DFT (LDA) gives tetragonal CsPbHBr<sub>2</sub> (P4/mmm, #123) a heat of formation of -1.02 eV per atom.

DFT-PBE gives monoclinic ScAl<sub>2</sub>BN<sub>4</sub> (Pm, #6) (constrained to the GaAl<sub>2</sub>BN<sub>4</sub> lattice) an electron effective mass of 0.74 m₀.

WC predicts that cubic WO<sub>3</sub> ((110) biaxial strain, ε<sub>∥</sub> = +1.6%, ε<sub>⊥</sub> = 0) has a total energy per atom referenced to zero strain of 12.55 meV atom⁻¹ and an average in-plane normal stress (+ tensile, − compressive) of 8.749 GPa.

DFT (r2SCAN) gives β-CrPO<sub>4</sub> (remark: not the ground state) a volume per atom of 10.3 Å^3/atom. In the lab, CrPO4 (Imma) shows a volume of 11.74 Å³/atom (diffraction).